DFT results

Task: estimate the r2SCAN result for a (111)-oriented surface of gold (space group Fm-3m, #225) (d<sub>slab</sub> = 7.1 Å).
Answer: mean nearest-neighbour (NN) spacing 2.918 Å, geometric slab thickness excluding atomic radii 4.805 Å and shortest interatomic distance 2.918 Å

Task: estimate the r2SCAN+D3(BJ) result for a two-dimensional (2D) nanosheet of ZrSSe (space group C2/m, #12) (N = 2 layers).
Answer: mean nearest-neighbour (NN) spacing 2.598 Å, thickness excluding van der Waals radii 9.252 Å and avg. interlayer spacing 6.061 Å

Q: What does PBE give for a (001)-oriented surface of β-TaNO (d<sub>slab</sub> = 10.3 Å)?
A: The mean nearest-neighbour (NN) spacing is 1.970 Å, the geometric slab thickness excluding atomic radii is 9.926 Å and the shortest interatomic distance is 1.912 Å.

Q: What does LDA give for a (110)-oriented surface of MnNiAlSi (space group F-43m, #216) (d<sub>slab</sub> = 4.0 Å) (remark: doubtful: it includes the strain energy of another functional's geometry)?
A: The E<sub>surf</sub> is 1.76 J m⁻².

Task: estimate the PBE result for the (0001) surface of Pt2Si3 (space group P63/mmc) (6.0 Å film).
Answer: mean nearest-neighbour (NN) spacing 2.423 Å, geometric slab thickness excluding atomic radii 4.035 Å and shortest interatomic distance 2.365 Å

Task: estimate the HSE06@PBE result for beta-Si3N4 (space group P63/m).
Answer: calculated largest E<sub>g</sub> near the Fermi energy 5.731 eV and calculated electronic gap between occupied and empty levels 5.731 eV
Experiment gives Si3N4 (amorphous) a band gap of 5.0 eV (approximate value).

Q: What does r2SCAN give for Ta on the Nb site in WC-type niobium(III) nitride (space group P-6m2, #187) (Ta doping level: 5.56%)?
A: The electronic density of states near the Fermi level (within about 0.4 eV) is 0.096 states/eV per atom.

Task: estimate the EAM (force field) result for AlAg (space group P4/mmm, #123).
Answer: G<sub>Hill</sub> 30.01 GPa, E<sub>VRH</sub> 82.19 GPa, mixing energy relative to Ag and Al in the Fm-3m structure -38.34 meV/atom, Poisson's ratio (Voigt–Reuss–Hill average) 0.369, polycrystalline longitudinal sound velocity 4.653 km s⁻¹ and polycrystalline shear wave velocity 2.118 km s⁻¹

Q: What does MS2 give for a neutral Ta vacancy in TaNbC2 (space group P3m1) (36-atom cell)?
A: The electronic density of states near the Fermi level (within about 0.4 eV) is 0.570 states/eV per atom.

Q: What does SevenNet-l3i5 (machine-learned potential) give for a neutral Hf vacancy (site 1 of 2) in Hf3TiC4 (space group Cmmm) (32-atom cell, from the pure elements)?
A: The E<sub>f</sub> is 8.16 eV.

Task: estimate the MACE-MPA-0 (machine-learned potential) result for neutral antisite Ni on the Cu sublattice (next to 12 Cu) in Cu<sub>7</sub>Ni (space group Fm-3m, #225) (Ni-rich case, periodic cell with 32 atoms).
Answer: E<sub>f</sub> 0.07 eV

Q: What does WC give for SnS2 (space group I-42d) (remark: doubtful: it relaxed to a cell whose proportions differ from the given one's by over 8%)?
A: The calculated band gap is 1.53 eV.
Measurements on SnS2 (CdI2 type, P-3m1) find a band gap of 2.21 eV (indirect, optical absorption).

Q: What does PBEsol give for a (110)-oriented surface of SnSiGe<sub>2</sub> (space group I-42d, #122) (4.1-Å-thick slab passivated with hydrogen)?
A: The electron affinity is 3.09 eV.

Task: estimate the rev-vdW-DF2 result for a two-dimensional (2D) nanosheet of γ-indium(II) selenide (N = 2 layers).
Answer: directionally averaged hole effective mass (harmonic mean) 1.831 m_e

Q: What does GLLB-SC give for wurtzite zinc telluride (space group P6<sub>3</sub>mc, #186)?
A: The calculated smallest direct gap is 2.127 eV.
When ZnTe (P63mc) is measured, the band gap is 2.3 eV (nanostructure, micro-photoluminescence of single nanowires at room temperature).

Task: estimate the GW (G₀W₀@PBE) result for Li<sub>2</sub>TaNbO<sub>6</sub> (space group R3, #146).
Answer: calculated band gap 5.05 eV